{"formula": "monoclinic SiGe2Sb4", "sg": "#11", "xc": "DFT (PBEsol)", "formation energy [eV/atom]": 0.3}
{"formula": "hexagonal Nb3CN2", "sg": "#187", "case": "-3% biaxial strain in the (0001) plane", "xc": "DFT (PBE)", "lattice constant a [Å]": 2.901, "lattice constant c [Å]": 8.699, "density [g/cm³]": 8.346, "mean distance to the nearest neighbour [Å]": 2.203, "shortest distance from C to its first shell of neighbours [Å]": 2.208, "longest distance from C to its first shell of neighbours [Å]": 2.208}
{"formula": "rhombohedral Ge2C3", "sg": "#160", "case": "at 2 GPa", "xc": "DFT-LDA", "remark": "doubtful", "density of states within about 0.2 eV of the Fermi level [states/eV per atom]": 0.153}
{"formula": "rhombohedral ordered InP0.5As0.5", "sg": "#160", "xc": "rSCAN", "formation energy [eV/atom]": -0.4}
{"formula": "SnS2", "case": "free-standing 2D crystal", "xc": "DFT (PBE)", "remark": "without LO-TO splitting", "highest zone-center phonon [cm-1]": 345}
{"formula": "LaYGa2O6", "sg": "I-42m", "xc": "DFT (PBEsol)", "electron effective mass [m_e]": 0.77}
{"formula": "trigonal Zn2NCl", "sg": "#156", "case": "+2% biaxial strain in the (0001) plane", "xc": "PBE+D3(BJ)", "lowest optical phonon at the zone centre (negative if imaginary) [cm⁻¹]": 71.12}
{"formula": "orthorhombic VNbO4", "sg": "#65", "case": "+2% biaxial strain in the (010) plane", "xc": "vdW-DF-cx", "magnetic moment [μB/atom]": 0.3}
{"formula": "B2 TiCo", "sg": "#221", "xc": "r2SCAN meta-GGA", "elastic Debye temperature [K]": 506.8, "lab value": "Debye temperature 400 K (from elastic constants, quoted from Siethoff)"}
{"formula": "1T'-TaTe2", "xc": "PBE+D3(BJ)", "volume [Å³/atom]": 25, "lab value": "volume 26.32 Å³/atom (diffraction)"}
{"formula": "monoclinic Sc2InAl3Mg3O12", "sg": "#8", "case": "+1.5% biaxial strain in the (001) plane", "xc": "r2SCAN meta-GGA", "electron effective mass [m_e]": 0.43}
{"formula": "wurtzite InSb", "case": "+2.4% uniaxial strain along [11-20]", "xc": "DFT (PBE)", "calculated band gap [eV]": 0.0, "lab value": "unstrained InSb (sphalerite, F-43m): band gap 0.18 eV (at Γ)"}
{"formula": "Bi2Te2Se", "case": "sheet, +1.5% biaxial strain in its plane", "xc": "DFT-LDA", "hole mass (harmonic mean over directions) [m_e]": 0.559, "energy relative to the unstrained cell [meV/atom]": 2.933, "mean in-plane stress, positive in tension [N/m]": 1.148}
{"formula": "Mg5CdO6", "sg": "P2/m", "case": "on the lattice of Mg5ZnO6", "xc": "RPBE", "electron effective mass [m_e]": 0.34}
{"formula": "chalcopyrite AgAlSe2", "sg": "I-42d", "case": "+3% biaxial strain in the (110) plane", "xc": "DFT (PBE)", "lattice constant a [Å]": 6.045, "lattice constant c [Å]": 11.46, "density [g/cm³]": 4.652, "mean distance to the nearest neighbour [Å]": 2.501, "shortest distance from Al to its first shell of neighbours [Å]": 2.440, "longest distance from Al to its first shell of neighbours [Å]": 2.459, "lab value": "unstrained AgAlSe2 (chalcopyrite, I-42d): a = 5.968, c = 10.77 Å (298 K), density 5.07 g/cm³ (X-ray)"}
{"formula": "monoclinic CoPd2Fe", "sg": "#8", "xc": "DFT (PBE)", "density of states within about 0.2 eV of the Fermi level [states/eV per atom]": 0.827, "mean Fermi velocity [10⁵ m/s]": 3.076, "spin polarisation near the Fermi level [%]": -67.40, "largest spin moment on one atom [μB]": 2.995}
{"formula": "orthorhombic SrPbTi2O6", "sg": "#25", "xc": "MACE-MPA-0 (machine-learned potential)", "bulk modulus [GPa]": 80}
{"formula": "HgSCl", "sg": "P21/m", "xc": "r²SCAN+D4", "calculated band gap [eV]": 0.0}
{"formula": "tetragonal Ga2S2Te", "sg": "#109", "xc": "DFT (PBE)", "calculated band gap [eV]": 2.0}
{"formula": "tetragonal KFeV2O6", "sg": "#99", "xc": "PBE+U", "volume [Å³/atom]": 15}
{"formula": "Zn2Cd4Se3Te3", "sg": "P3m1", "xc": "HSE06@PBE", "calculated smallest direct gap [eV]": 0.893}
{"formula": "tetragonal ordered Cd0.2Hg0.8Te", "sg": "#119", "xc": "Stillinger-Weber (force field)", "shear modulus (Hill average) [GPa]": 15.44, "Young's modulus (Hill average) [GPa]": 41.31, "elastic constant C11 [GPa]": 65.03, "elastic constant C12 [GPa]": 27.51, "elastic constant C13 [GPa]": 34.60, "elastic constant C33 [GPa]": 57.84, "lab value": "Cd0.2Hg0.8Te (alloy, F-43m): Young's modulus 48.1 GPa (single crystal, (111) face, Bridgman-grown)"}
{"formula": "tetragonal CoAgAl2", "sg": "#123", "case": "-1.2% biaxial strain in the (001) plane", "xc": "PET-OMat-S (machine-learned potential)", "lowest optical phonon at the zone centre (negative if imaginary) [cm⁻¹]": 80.53}
{"formula": "A15-type V3Ge", "case": "-1.5% biaxial strain in the (001) plane", "xc": "DFT-LDA", "density of states within about 0.2 eV of the Fermi level [states/eV per atom]": 1.309, "mean in-plane stress, positive in tension [GPa]": -4.207}